Simulation summary

| formula | space group | case | experiment | functional | remark | result |
|---|---|---|---|---|---|---|
| ZnSb2 (zinc antimonide) | I4122 | - | - | DFT-r2SCAN | - | lowest optical phonon frequency at Γ (imaginary shown as negative) 50.11 cm-1 |
| Li-Zr-Pt-Ga compound LiZrPtGa | F-43m | - | - | DFT-PBEsol | - | elastic tensor component C44 103.6 GPa; ν_VRH 0.290; vL (polycrystal) 4.924 km s⁻¹; polycrystalline transverse sound velocity 2.679 km s⁻¹; elastic-constant Debye temperature TD 357.5 K |
| B1 gallium nitride | - | -2% biaxial strain parallel to (111) | unstrained GaN (P63mc): volume = 11.52 Å³/atom (diffraction) | PET-OMat-S+D3(BJ) (machine-learned potential) | - | mean atomic volume 9.2 Å^3/atom |
| Fe2P-type Pd2Ge | - | - | - | PET-OMat-S (machine-learned potential) | - | ΔHf -0.53 eV atom⁻¹ |
| YP2 | P6/mmm | - | - | MACE-MPA-0 (machine-learned potential) | without LO-TO splitting | ω_max(Γ) 168 cm-1 |
| Li4AgAu3Te4 (lithium silver gold telluride) | C2/m | - | - | DFT-r2SCAN | doubtful: it relaxed to a cell whose proportions differ from the given one's by over 8% | ΔHf -0.56 eV atom⁻¹ |
| TiMo3CN3 | P3m1 | - | - | rev-vdW-DF2 | doubtful: it includes the strain energy of another functional's geometry | ΔHf -0.77 eV atom⁻¹ |
| K3H2F | Immm | - | - | DFT-PBEsol | - | me* 0.68 m0 |
| laitakarite (Bi4Se3) | R-3m | +1% biaxial strain in the (0001) plane | unstrained Bi4Se3 (R-3m): a = 4.27, c = 39.9 Å (single crystal) | r²SCAN+D3(BJ) | - | lattice parameter a 4.311 angstrom; unit-cell parameter c 40.23 angstrom; crystal density 8.255 g/cc; average nearest-neighbor distance 2.954 angstrom; shortest Se–neighbor distance in the first coordination shell 2.893 angstrom; distance from Se to its farthest first-shell neighbor 3.092 angstrom |
| Ba5Te3SSe | Cm | - | - | DFT-PBEsol | - | B0 35 GPa |
| B1 aluminum nitride | - | - | AlN (P63mc): volume = 10.43 Å³/atom (diffraction) | AM05 | - | mean atomic volume 8.3 Å^3/atom |
| BaSr2CaSe4 (barium strontium calcium selenide) | Cmmm | +1.5% biaxial strain parallel to (010) | - | DFT-r2SCAN | - | calculated lowest direct bandgap 2.515 eV |